First-principles data

## Pd2Pt3Ag4 (space group Fmm2, #42)
r2SCAN results
ρ_calc: 14.25 g/cm^3
mean nearest-neighbour distance: 2.795 Å
cell length a: 3.972 Å
cell length b: 11.92 Å
c-axis length: 12.11 Å
avg. distance from Pd to its 12 NNs: 2.818 Å

## thiogallate-type CdAl2S4
r2SCAN results
theoretical VBM–CBM gap: 3.4 eV
experiment: band gap 3.82 eV (single crystal, 295 K, transmittance and reflectance)

## InBY4Sb6 (space group Cm, #8)
PBEsol results
average DOS within approximately ±0.4 eV of the Fermi level: 0.287 states/eV per atom

## MgSeO4 (space group I-4, #82)
MS0 results
volume: 19 Å^3/atom